DFT-PBE run on HfZr2N3 (Immm, orthorhombic), (0 0 1) surface plane, slab thickness = 19.4 Å finished: mean NN distance = 2.236 Å, separation of the film's two opposite outermost atomic planes = 17.58 Å, minimum nearest-neighbour distance = 2.151 Å
LDA (VWN) run on BiSbTe2Se (R3m, rhombohedral), nanosheet, 2L (remark: doubtful: it includes the strain energy of another functional's geometry) finished: cleavage energy Ecl = 0.36 J m⁻²
PBE0 run on Zn2SiO4 (Pbam), (010) surface, 9.4 Å film finished: IP = 6.97 eV
DFT (LDA) run on Y2Al3As2 (C2/m), (001) surface, 14.0 Å film (remark: doubtful: it includes the strain energy of another functional's geometry) finished: surface energy γ = 0.80 J m⁻²
DFT (LDA) run on orthorhombic GeSe, nanosheet, 3L finished: IP = 4.85 eV [experimental value: GeSe (orthorhombic (GeS-type, Pnma)): ionisation energy 5.47 eV (photoemission)]
DFT-PBE run on Ru2IrAg (Pmmm, orthorhombic), (1 1 0) surface plane, slab thickness = 8.9 Å finished: electronic density of states near the Fermi level (within about 0.2 eV) = 1.252 states/eV per atom
DFT-r2SCAN run on Ru2Rh (C2/m), (001) surface, 12.3 Å film finished: E_vac − EF = 4.92 eV
DFT-PBE run on LiAgF2 (I-42d, tetragonal) finished: lattice parameter a = 5.189 Å, cell length c = 8.217 Å